compound, space group, method, volume [Å³/atom], measured
KCeSeS, R3m, r²SCAN+rVV10, 29.9, -
Tm2Zn17, P6_3/mmc, r²SCAN, 15.2, Tm2Zn17 (R-3m): volume 15.91 Å³/atom (diffraction)
F6NiTl2Zn, P4/mmm, r²SCAN+U, 13.8, -
ClO4PbTc, C2/m, r²SCAN+rVV10, 20.2, -
Sr4Ti3IrO12, P4/m, r²SCAN, 12.0, -
InNiPtTi, F-43m, r²SCAN, 15.4, -
Zr3TiSb2P2, P3m1, r²SCAN, 20.5, -
C14H13N3O4S2, P-1, r²SCAN+rVV10, 9.7, -
CaN3Zr2, Immm, r²SCAN, 14.5, -
Cl7Co2Cs, P2_1/m, r²SCAN+U+rVV10, 25.1, -
Rb2SrThSe4, P2/m, r²SCAN+rVV10, 33.4, -
Fe4Pt5, I4/mmm, r²SCAN, 14.2, -
TlGeSbO4, P21/m, r²SCAN+rVV10, 17.0, -
Ti5Pd6Al, Immm, r²SCAN, 15.3, -
Ag2Cl6KMn, P1, r²SCAN+U+rVV10, 24.4, -
C7H17Cl3NOTa, P-1, r²SCAN+rVV10, 10.7, -